Computed values

hexagonal InPb (P6̄m2, hexagonal) / r²SCAN / formation enthalpy: 0.04 eV atom⁻¹; vs measured: InPb (alloy, Fm-3m): formation enthalpy = 2.594 kJ/mol (315 K, liquid tin solution calorimetry)
hexagonal Tl₃AsO₄ (P6₃, hexagonal), start: r²SCAN / G0W0@r2SCAN / lowest direct Eg^QP (G0W0 from r2SCAN): 4.27 eV / minimum direct gap minus fundamental gap from G0W0 on top of r2SCAN: 0.30 eV